Within HSE06, Lu2GaAlO6 in P31m is found to have a calculated lowest direct bandgap of 4.89 eV, a D_calc of 7.80 g/cm3 and an energy relative to the most stable decomposition products of 46 meV per atom. Within HSE06, Ba2MgCl6 in P2_1/c is found to have a calculated lowest direct bandgap of 6.99 eV. Within r2SCAN, KMnF4 in C2/c (remark: the magnetic order is undecided) is found to have a maximum local magnetic moment of 3.24 μB, a Js of 0.52 T and an energy gain of the FM state over the most stable alternative spin configuration of 0.0 meV per magnetic atom. As measured, KMnF4 (P21/c) has an ordered moment of 2.83 μB (for Mn, 1.5 K, neutron powder diffraction). Ba2LuAuO4 in P4/mmm was studied in r²SCANh, where its calculated lowest direct bandgap equals 2.85 eV, its D_calc equals 7.68 g/cm3 and its energy relative to the most stable decomposition products equals -4 meV per atom. Within HSE06, TlMoCl4 in C2/m is found to have a calculated lowest direct bandgap of 3.44 eV and a D_calc of 4.20 g/cm3. Tl4SnTeS2 in I4/mcm (spin-unpolarized) was studied in r2SCAN, where its D_calc equals 8.05 g/cm3 and its cohesive energy equals 2.83 eV per atom. LiCaSb in P-62m was studied in r2SCAN, where its net magnetic moment μ equals 0.00 Bohr magnetons per atom. Within the RPA on the volume (on PBEsol's orbitals), SrCaNCl in P2_1/m is found to have a RPA atomic volume of 20.90 Å³/atom.